Q: What does HSE06 give for Sr3Ta4O13 (P21)?
A: The computed band-gap energy is 4.45 eV.

Q: What does r2SCAN give for Ni25RhPt5AuGe30BAs (Pm)?
A: The volume is 13.9 A^3/atom.

Q: What does PBEsol give for Ti$_8$TaSi$_{15}$O$_{47}$N (P1)?
A: The ρ is 3.40 g/cm³ and the formation energy with respect to competing phases is 44 meV/atom.

Task: estimate the r2SCAN+rVV10 result for LiBi$_3$O$_3$SIF (P2$_1$/m).
Answer: net magnetic moment μ 0.00 Bohr magnetons per atom

Task: estimate the r2SCAN+rVV10 result for Ag$_3$TeBr (P2$_1$3).
Answer: volume 26.2 A^3/atom

Task: estimate the r2SCAN+U result for CaNiSi$_2$O$_6$ (C2/c).
Answer: bulk modulus K 125 GPa
Measurements on CaNiSi2O6 (C2/c) find a bulk modulus of 124 GPa (single crystal, single-crystal X-ray P-V data to 7.76 GPa).

Q: What does r2SCAN give for CoGe (P-62m)?
A: The net magnetic moment μ is 0.00 Bohr magnetons per atom.

Task: estimate the r2SCAN result for x-Ca$_2$SiO$_4$.
Answer: volume 14.2 A^3/atom
Experimentally, Ca2SiO4 (P21/c) has a volume of 14.02 Å³/atom (298 K, diffraction).

Task: estimate the r2SCAN result for Sr8CuNiFe2Ge4O24 (P4mm).
Answer: ρ 6.05 g/cm³, formation energy with respect to competing phases 81 meV/atom, cohesive energy of the solid 5.10 eV per atom and density of states at the Fermi energy 0.20 per eV per atom

Task: estimate the r2SCAN+U result for Y$_7$Cu$_{16}$TaO$_{32}$ (C2) (remark: the magnetic order is undecided).
Answer: net magnetic moment μ 0.00 Bohr magnetons per atom

Task: estimate the r2SCAN+rVV10 result for the (0001) surface of 2H-NbTe2 (P63/mmc).
Answer: work function φ 5.24 eV

Task: estimate the r2SCAN result for MoSb$_2$O$_8$ (P-1).
Answer: computed minimum direct band gap 2.48 eV

Q: What does r2SCAN give for NaLuF4 (P3)?
A: The heat of formation is -3.95 eV per atom.

Task: estimate the r2SCAN+rVV10 result for ordered CdSe$_{0.75}$S$_{0.25}$ (Pmn2$_1$).
Answer: heat of formation -0.74 eV per atom

Q: What does r2SCAN+U give for PbCu$_2$O$_4$ (I4$_1$/a)?
A: The volume is 10.9 A^3/atom.

Task: estimate the r2SCAN+U result for Ba$_3$HgFe$_4$(SO$_4$)$_8$ (P-3).
Answer: heat of formation -1.90 eV per atom

Task: estimate the r2SCAN result for a (11-2)-oriented Ni$_7$PdSi$_8$ surface (P-1) (spin polarization neglected).
Answer: specific surface energy 1.74 J m⁻²

Q: What does r2SCAN+rVV10 give for Mg$_2$CdTeSe$_2$ (Cmc2$_1$)?
A: The volume is 28.8 A^3/atom.

Task: estimate the HSE06 result for SnHPO$_3$ (Cc).
Answer: computed minimum direct band gap 4.86 eV and computed E$_{gap}$ with SO coupling 4.57 eV

Q: What does r2SCAN+D4 give for a (0001)-oriented Ta$_2$CN$_2$H$_2$ surface (R-3m)?
A: The work function φ is 2.34 eV.

Task: estimate the an optimally tuned hybrid (PBE-based) result for BaSc$_2$Te$_4$ (P2/m).
Answer: tuned SR EXX fraction 34.5 % and WF spread Ω for the orbital used to tune the hybrid 3.20 Å²

Q: What does r2SCAN+rVV10 give for (H$_3$O)$_2$(N$_2$O$_5$)(NO$_3$)$_2$ (C2)?
A: The bulk modulus K is 11 GPa.

Task: estimate the PBEsol result for Hf$_3$Ge (I-4).
Answer: volume 19.8 A^3/atom

Q: What does r2SCAN+rVV10 give for Na$_5$B$_6$C$_2$N$_4$ (P-3)?
A: The computed band-gap energy is 0.00 eV.

Task: estimate the r2SCAN result for Zr3Al (Pm-3n) (remark: the magnetic order is undecided).
Answer: site magnetic moment (max.) 0.06 Bohr magnetons, J$_s$ 0.05 T, abs((N_↑ − N_↓)/(N_↑ + N_↓)) at E$_F$ 36 % and energy of the lowest non-ferromagnetic order relative to the ferromagnetic state 2.5 meV per magnetic atom

Q: What does HSE06 give for ordered SnSe$_{0.5}$S$_{0.5}$ (Cm)?
A: The computed band-gap energy is 0.96 eV.

Q: What does r2SCAN+rVV10 give for Ca3SbAs (Pnma)?
A: The bulk modulus K is 40 GPa.

Task: estimate the r2SCAN result for CsCu$_6$O$_8$ (Pmmm).
Answer: heat of formation -0.80 eV per atom

Task: estimate the r2SCAN+rVV10 result for PtSn2O6 (P42/mnm).
Answer: heat of formation -1.51 eV per atom

Q: What does PBEsol give for ScTi$_2$O$_4$ (Cmmm)?
A: The computed band-gap energy is 0.00 eV.

Q: What does r2SCAN give for Gd$_3$Ir (Pnma)?
A: The ρ is 9.82 g/cm³, the formation energy with respect to competing phases is 5 meV/atom, the cohesive energy of the solid is 5.33 eV per atom and the density of states at the Fermi energy is 0.74 per eV per atom.

Q: What does r2SCAN give for a (0001)-oriented Sc$_3$HfN surface (R-3m)?
A: The specific surface energy is 1.28 J m⁻².